First-principles data

When GaWCN (space group No. 156) (on the lattice of AlWCN) is calculated with hybrid DFT (HSE06), the calculated band gap is 0.0 eV.

We ran PET-MAD-S 1.6+D3(BJ) (machine-learned potential) on Na2PbZnF6 (space group Fm-3m) and found that its lowest Γ-point phonon frequency excluding acoustic modes (imaginary reported as negative) is -148.1 cm^-1.

When CdPtSn (space group F-43m) is calculated with DFT-PBEsol, the bulk modulus is 109 GPa.

We ran rev-vdW-DF2 on CuNCO (space group P21/m) and found that its effective mass of electrons is 1.21 mₑ.

We ran PET-OMat-S (machine-learned potential) on BeAl2SiN4 (space group I-42m) and found that its bulk modulus is 204 GPa.

We ran AM05 on NaAgF2 (space group No. 12) and found that its volume is 16 Å^3/atom.

When Ru3Zn (space group No. 187) (+2% biaxial strain in the (10-10) plane, other dimensions held) is calculated with DFT-PBEsol (remark: without LO-TO splitting), the top zone-centre optical mode is 261 cm^-1.

We ran hybrid DFT (HSE06) on HfTaW4 (space group No. 65) and found that its density of states within about 0.2 eV of the Fermi energy is 0.509 states/eV per atom.

We ran DFT (LDA) on Sc2Au3Zn (space group No. 164) and found that its volume is 17 Å^3/atom.

When Sc2HfIr2 (space group No. 164) (+2.25% uniaxial strain along [11-20], other dimensions held) is calculated with hybrid DFT (HSE06), the lowest Γ-point phonon frequency excluding acoustic modes (imaginary reported as negative) is 117.9 cm^-1.

When Fe2CoB2 (space group No. 10) is calculated with PBEsol+SOC, the density of states within about 0.4 eV of the Fermi energy is 0.921 states/eV per atom, the largest atomic spin magnetic moment is 1.776 μB and the largest orbital moment magnitude on any atom is 0.078 μB.

When Ir2AgAuSn8 (space group No. 139) (+4.5% shear strain between [001] and [100]) is calculated with rMS-RPBEl, the calculated band gap is 0.0 eV.

We ran rSCAN on Rh2In2Sn (space group P-3m1) and found that its density of states within about 0.2 eV of the Fermi energy is 0.412 states/eV per atom.

When HfNbCN (space group No. 51) is calculated with hybrid DFT (HSE06) (remark: doubtful: it includes the strain energy of another functional's geometry), the enthalpy of formation is -1.0 eV atom⁻¹.

When NaRb2TlF6 (space group No. 148) is calculated with DFT-PBEsol (remark: without LO-TO splitting), the top zone-centre optical mode is 463 cm^-1.

When Ba2OTe (space group P4/nmm) is calculated with GW (G0W0 from HSE06), the calculated E_g^dir is 3.282 eV. Measurements on it find a band gap of 2.93 eV (single crystal, optical absorption edge).